Calculated properties

compound, space group, system, experimental value, theory, remark, result
ZrBr, R3̄m, +2.4% biaxial strain in the (0001) plane, -, LDA, -, average Fermi velocity 1.625 10⁵ m/s
Zn₂Mn₂N, Cmmm, -, -, PBE, -, density ρ 6.402 g/cm³; average nearest-neighbour interatomic distance 2.149 Å; lattice constant a 5.653 Å; b-axis lattice constant 6.345 Å; unit-cell parameter c 3.683 Å; average Zn-site bond length (2 nearest neighbors) 2.125 Å
InGaAl₂O₆, R3, +3% uniaxial strain along [11-20], -, HSE06@PBE, -, "calculated direct gap Eg,dir 4.324 eV"
CaBaHf2O6, P4/mmm, -, -, SevenNet-l3i5+D3(BJ) (machine-learned potential), -, bulk modulus 167 GPa
Ni5Pd3, I4/mmm, -, -, LDA, -, electronic DOS in a window of about ±0.2 eV centered on the Fermi energy 1.787 states/eV per atom; spin polarization ratio near the Fermi energy -74.96 %; largest atomic spin magnetic moment 0.781 Bohr magnetons
T-YTaO4, I41/a, -, YTaO4 (C2/c): band gap 5.0 eV (transmittance), HSE06, -, "calculated direct gap Eg,dir 6.258 eV"
Cs₄GaVAs₄, I222, -3.6% biaxial strain in the (010) plane, -, PBEsol, doubtful: the gap is so narrow that the bands may be crossed or inverted, "calculated direct gap Eg,dir 0.098 eV"
LuYAl₂O₆, Imm2, -, -, PBEsol, -, reciprocal of the direction-averaged inverse hole effective mass 1.025 m_e
GeSc₂Se₂Te₂, Imm2, -, -, PBEsol, -, volume per atom 25.4 A^3/atom
SnSiO₄, F4̄3m, on the lattice of GeSiO4, -, revPBE, -, electron band mass 1.38 m_e
Ti₂AlN MAX phase, -, -, -, r2SCAN, doubtful: it includes the strain energy of another functional's geometry, E_form -1.31 eV per atom
SiTa, I-4m2, -, -, PBE, -, volume per atom 16.9 A^3/atom